Calculated properties

r2SCAN gives ordered CsHgBrI₀.₅Cl₁.₅ [Pm] a ΔHf of -1.32 eV/atom.

AM05 gives NbTaZr [I4mm] a ΔHf of 0.06 eV/atom.

r2SCAN predicts that Ba₃O₉Y₄ [R3] (remark: doubtful) has a ΔHf of -3.47 eV/atom.

HSE06 gives AgCl₆Na₂Tl [R3] a ΔHf of -1.20 eV/atom.

optB88-vdW gives BrCuO₂Sr₂ [R3̄m] a ΔHf of -2.52 eV/atom.

TM gives NTi₃ [P6₃22] a ΔHf of -1.03 eV/atom.

r2SCAN gives O₅SeSrZn [C2/c] a ΔHf of -1.56 eV/atom.

HSE06 gives TaVSi2 [P2/m] (remark: doubtful: it includes the strain energy of another functional's geometry) a ΔHf of -0.32 eV/atom.

optB88-vdW predicts that filled beta-cristobalite-type CsN₂Ta [Fd3̄m] has a ΔHf of -1.39 eV/atom.

PET-OMAD-S (machine-learned potential) predicts that Ge₂LaPdZn [I4̄m2] has a ΔHf of -0.75 eV/atom.

r2SCAN predicts that Ca2RhNiZn [Imm2] has a ΔHf of -0.37 eV/atom.

PBEsol predicts that AgInZr [P6₃/mmc] has a ΔHf of -0.25 eV/atom.

r2SCAN+SOC predicts that CaSnZn [P6₃/mmc] has a ΔHf of -0.57 eV/atom.

SCAN+rVV10 predicts that CHf₂N₄ [P3̄m1] has a ΔHf of -1.40 eV/atom.

r2SCAN gives AgGa₄V₂ [I4/mmm] a ΔHf of -0.08 eV/atom.

TPSS gives HfTiO4 [Pmn21] (remark: doubtful: it includes the strain energy of another functional's geometry) a ΔHf of -3.30 eV/atom. When HfTiO4 (orthorhombic alpha-PbO2 type, disordered, Pbcn) is measured, the formation enthalpy is -2034 kJ/mol (powder, 298 K, oxide-melt solution calorimetry with tabulated oxide enthalpies).